Formula, Space group, Method, Energy of formation [eV/atom], expt.
B2 K1 Na1 O4, "R3, #146", DFT-r2SCAN, -2.42, -
H4 Pt1 Sr1, "Immm, #71", DFT-r2SCAN, -0.62, -
chalcopyrite CuInS2, I-42d, DFT-r2SCAN, -0.64, formation enthalpy = -221.7 kJ/mol
F4 K1 Sc1, "Cmcm, #63", DFT-PBEsol, -3.63, -
Ba1 F1 Ge1 Si1, "P4/nmm, #129", r2SCAN+rVV10, -1.72, -
Bi2 I1 K1 Li4, "P4/mmm, #123", r2SCAN+rVV10, -0.67, -
K1 Lu1 O2, "R-3m, #166", DFT-HSE06, -2.82, -
Br2 O1 Te1, "C2/m, #12", r2SCAN+rVV10, -0.65, -
LiRh6SiB3, P-6m2, DFT-r2SCAN, -0.42, -
Co1 Fe1 Mn2 Ni1, "Cmcm, #63", DFT-r2SCAN, -0.16, -
Ba2 Mg1 O7 Si2, "C2/c, #15", DFT-r2SCAN, -3.22, -
Au1 Fe1 Se2, "I-42d, #122", r2SCAN+rVV10, -0.14, -
Cl2 Li5 N1, "P-3m1, #164", DFT-r2SCAN, -1.26, -
F4 La2 S1, "R-3m, #166", DFT-r2SCAN, -4.06, -
Sb1 Se2 Tl1, "Cm, #8", r2SCAN+rVV10, -0.36, -
Ba5 O2 Sb2, "P4/mmm, #123", DFT-r2SCAN, -1.97, -
As3 Ge4 P5, "Cm, #8", r2SCAN+rVV10, -0.03, -
In3 P1 S2, "P3m1, #156", r2SCAN+rVV10, -0.55, -
Al1 Ni1 Tb1, "P-62m, #189", DFT-r2SCAN, -0.61, -
K2CuCl3, Pnma, r2SCAN+rVV10, -1.74, -
Li5 Si2 Sr1, "R-3m, #166", DFT-r2SCAN, -0.25, -
2H-MoTe2, -, vdW-DF3-opt2, -0.26, "MoTe2 (P21/m): formation enthalpy = -84 kJ/mol, or -0.2902 eV/atom (powder, 298.15 K, quoted from O'Hare and Hope)"
H1 Li1 Pt1, "P4/mmm, #123", vdW-DF-cx, -0.41, -
Au4 K1 Rb1, "Cmcm, #63", r2SCAN+rVV10, -0.15, -